Simulation summary

Compound, Space group, System, Theory, Remark, Result, experiment
C15 NdIr2, -, -, MACE-MPA-0 (machine-learned potential), -, volume 19 Å³/atom, volume = 18.33 Å³/atom (diffraction)
WMoPt2, P4/mmm, -, LDA, -, energy of formation -0.3 eV/atom, -
ScHfNbO6, P-31c, -, HSE06, -, calculated smallest direct gap 4.901 eV, -
ordered In0.125Ga0.625Al0.25As, R3m, -, PET-OMAD-S (machine-learned potential), -, volume 23 Å³/atom, -
ZrSbSe, Immm, -, PBEsol, -, elastic Debye temperature 318.2 K, -
Na2AuF, R-3m, -, HSE06, -, energy of formation -1.4 eV/atom, -
Sn2S3, C2/m, -, rVV10, -, lattice constant a 6.837 Å; lattice constant b 3.943 Å; lattice constant c 9.185 Å; density 4.618 g/cm³; mean distance to the nearest neighbour 2.705 Å; mean distance from S to its 3 nearest neighbours 2.734 Å, "Sn2S3 (ottemannite, Pnma): density = 4.806 g/cm³ (calculated from X-ray cell)"
SrTiO3, P21/m, -1.5% uniaxial strain along [001], AM05, -, calculated band gap 4.0 eV, unstrained SrTiO3 (Pm-3m): band gap = 3.2 eV (298 K)
HgCd3STe3, P3m1, -, r2SCAN+rVV10, -, calculated band gap 0.2 eV, -
Zn3InO4, I-42m, -, PBEsol, -, elastic constant C33 155.0 GPa; elastic constant C44 45.78 GPa; Poisson's ratio (Hill average) 0.382; longitudinal speed of sound in a polycrystal 5.372 km/s; transverse speed of sound in a polycrystal 2.349 km/s; elastic Debye temperature 336.0 K, -
Si5C, P3m1, at 4 GPa, r2SCAN, -, volume 16 Å³/atom, -
Si3C, C2/m, -, r2SCAN, -, volume 15 Å³/atom, -
La3BiAs2, Immm, -, r2SCAN, -, energy of formation -1.6 eV/atom, -
beta-WSi2, -, -1% biaxial strain in the (10-10) plane, PBEsol, -, volume 13 Å³/atom, unstrained WSi2 (I4/mmm): volume = 13.48 Å³/atom (diffraction)
NbNiCuAl, P63mc, on the lattice of ZrNiCuAl, HSE06, -, calculated band gap 0.0 eV, -
ScHf2Rh3, P4/mmm, -, HISS, -, volume 17 Å³/atom, -
ordered W0.5Mo0.5S1.5Se0.5, P3m1, -, PBEsol+DMFT, -, largest lasting moment of a d shell in the paramagnet 0.000 μB; largest instantaneous moment of a d shell 1.728 μB, -
YScIn2N4, P4/mmm, -, PET-OMat-S (machine-learned potential), -, volume 13 Å³/atom, -
YIn2Ga2N5, Imm2, -, r2SCAN, without LO-TO splitting, top optical phonon 650 cm-1, -
Cs2SI4, I4/mmm, -, r2SCAN, without LO-TO splitting, top optical phonon 181 cm-1, -
ordered Sc0.25Ga0.25Al0.5N, Pm, -, r2SCAN, -, lattice constant a 5.079 Å; lattice constant b 3.223 Å; lattice constant c 5.665 Å; density 4.023 g/cm³; mean distance to the nearest neighbour 1.912 Å; β of the conventional cell 90.13 °, -
ordered ZnSn0.5Ge0.5O3, R3, -, PBEsol, -, mean electron mass 0.21 m_e, -
AuBiO2, C2/m, -, r2SCAN, -, volume 18 Å³/atom, -
Sn4Se2STe, Cmmm, -, PBEsol, -, volume 27 Å³/atom, -